trigonal SeTeV (space group P$\bar{3}$m1), free-standing 2D crystal, number of layers: 3; DFT (LDA) (remark: doubtful); electronic DOS in a window of about ±0.2 eV centered on the Fermi energy: 0.404 states/eV per atom; spin polarization near E$_F$: -20.82 %
tetragonal Hf$_4$N$_3$ (space group I4/mmm), (100) surface, 4.5 Å thick film; DFT-PBEsol; electronic DOS in a window of about ±0.2 eV centered on the Fermi energy: 0.466 states/eV per atom
TaGeC2 (space group P63mc); r2SCAN+rVV10; electronic DOS in a window of about ±0.2 eV centered on the Fermi energy: 0.297 states/eV per atom
trigonal CNNb$_2$ (space group P3m1); DFT-PBE; electronic DOS in a window of about ±0.2 eV centered on the Fermi energy: 0.675 states/eV per atom
orthorhombic AlB$_8$GaLu$_2$ (space group Amm2), (010) surface, 13.8 Å thick film; optB86b-vdW; electronic DOS in a window of about ±0.2 eV centered on the Fermi energy: 0.270 states/eV per atom
SrAl4 (space group I4/mmm), (100) surface, 8.8 Å film; DFT-PBEsol; electronic DOS in a window of about ±0.2 eV centered on the Fermi energy: 0.411 states/eV per atom
Cu3Al2, (001) film, about 10 Å thick ({103} on the underlying tetragonal axes), with Co for the outermost Al; PW91 (remark: doubtful); electronic DOS in a window of about ±0.2 eV centered on the Fermi energy: 0.744 states/eV per atom
hexagonal close-packed potassium, (0001) surface, 15.6 Å thick film; AM05; electronic DOS in a window of about ±0.2 eV centered on the Fermi energy: 0.829 states/eV per atom
cubic nickel (space group Fm$\bar{3}$m); DFT (LDA); electronic DOS in a window of about ±0.2 eV centered on the Fermi energy: 1.653 states/eV per atom; mean magnitude of the group velocity on the Fermi surface: 2.886 10⁵ m/s; spin polarization near E$_F$: -79.59 %; max. atomic spin moment m$_s$: 0.620 μB; vs measured: ordered moment = 0.6 μB (for Ni, reduced to saturation at 0 K)
orthorhombic AlBiNiPd (space group Pmn2$_1$); DFT-PBE; electronic DOS in a window of about ±0.2 eV centered on the Fermi energy: 0.507 states/eV per atom
tetragonal Al$_2$CoRu (space group P4/mmm), (110) surface, 8.2 Å thick film; DFT-PBE; electronic DOS in a window of about ±0.2 eV centered on the Fermi energy: 0.929 states/eV per atom
Co2NiSi6 (space group P-3m1), (10-10) surface, 13.1 Å film; DFT-PBE; electronic DOS in a window of about ±0.2 eV centered on the Fermi energy: 0.369 states/eV per atom
HfZrVN3 (space group P3m1); DFT-PBE (remark: doubtful); electronic DOS in a window of about ±0.2 eV centered on the Fermi energy: 0.516 states/eV per atom; isotropic shear modulus μ (Hill approximation): 150.8 GPa; VRH Young's modulus: 378.4 GPa; elastic stiffness coefficient c$_{11}$: 439.0 GPa; elastic stiffness coefficient c$_{12}$: 143.1 GPa; elastic stiffness coefficient c$_{13}$: 183.3 GPa
orthorhombic CoFe$_2$Ni (space group Pmmm), (110) surface, 6.1 Å thick film; DFT-PBEsol; electronic DOS in a window of about ±0.2 eV centered on the Fermi energy: 1.119 states/eV per atom; spin polarization near E$_F$: -63.88 %; max. atomic spin moment m$_s$: 2.703 μB
orthorhombic NiPdSi$_2$ (space group Pmm2); DFT (LDA); electronic DOS in a window of about ±0.2 eV centered on the Fermi energy: 0.288 states/eV per atom; mean magnitude of the group velocity on the Fermi surface: 6.138 10⁵ m/s
WC-type niobium nitride, (11$\bar{2}$0) surface, 5.8 Å thick film; r2SCAN+rVV10; electronic DOS in a window of about ±0.2 eV centered on the Fermi energy: 0.572 states/eV per atom
rock-salt yttrium monosulfide (space group Fm$\bar{3}$m), (001) surface, 13.8 Å thick film; r2SCAN+rVV10; electronic DOS in a window of about ±0.2 eV centered on the Fermi energy: 0.388 states/eV per atom
hexagonal Cu$_2$SeTe (space group P$\bar{6}$m2), (11$\bar{2}$0) surface, 10.1 Å thick film; DFT (LDA); electronic DOS in a window of about ±0.2 eV centered on the Fermi energy: 0.611 states/eV per atom
monoclinic MoS$_2$Se$_2$Ta (space group Pm), free-standing 2D crystal, layer count 1; rev-vdW-DF2; electronic DOS in a window of about ±0.2 eV centered on the Fermi energy: 0.625 states/eV per atom
orthorhombic O$_4$PtRh (space group Cmmm); DFT-PBEsol; electronic DOS in a window of about ±0.2 eV centered on the Fermi energy: 0.653 states/eV per atom
orthorhombic AlGa (space group Aem2); DFT-PBEsol; electronic DOS in a window of about ±0.2 eV centered on the Fermi energy: 0.170 states/eV per atom
MgRh, (110) slab, thickness ~11 Å, Au replacing the outermost Rh atoms; DFT-PBEsol; electronic DOS in a window of about ±0.2 eV centered on the Fermi energy: 0.441 states/eV per atom
alpha-chromium, (001) surface, 10.0 Å thick film; DFT-PBE (remark: doubtful); electronic DOS in a window of about ±0.2 eV centered on the Fermi energy: 1.310 states/eV per atom
orthorhombic Ge$_2$NiPt (space group Pmc2$_1$); DFT (r2SCAN); electronic DOS in a window of about ±0.2 eV centered on the Fermi energy: 0.262 states/eV per atom
monoclinic S$_2$Se$_2$TaW (space group Pm); PBE+D3(BJ); electronic DOS in a window of about ±0.2 eV centered on the Fermi energy: 0.458 states/eV per atom
hexagonal N$_3$Ta$_2$V (space group P$\bar{6}$2m); DFT (LDA); electronic DOS in a window of about ±0.2 eV centered on the Fermi energy: 0.211 states/eV per atom
TiIrO4 (space group Cmmm), (010) surface, 12.9 Å film; revPBE; electronic DOS in a window of about ±0.2 eV centered on the Fermi energy: 0.459 states/eV per atom
tetragonal IrV, (110) surface, 5.8 Å thick film; vdW-DF-cx; electronic DOS in a window of about ±0.2 eV centered on the Fermi energy: 1.227 states/eV per atom
NaTl-type LiZn (space group Fd$\bar{3}$m), (111) surface, 3.6 Å thick film; DFT-PBE; electronic DOS in a window of about ±0.2 eV centered on the Fermi energy: 0.505 states/eV per atom
bcc tungsten, (111) surface, 10.1 Å thick film; RPBE; electronic DOS in a window of about ±0.2 eV centered on the Fermi energy: 0.625 states/eV per atom
orthorhombic MoO$_4$W (space group Cmmm), (010) surface, 14.0 Å thick film; DFT-PBEsol; electronic DOS in a window of about ±0.2 eV centered on the Fermi energy: 0.345 states/eV per atom
trigonal C$_2$PTa (space group P3m1); PBE+D3(BJ); electronic DOS in a window of about ±0.2 eV centered on the Fermi energy: 0.260 states/eV per atom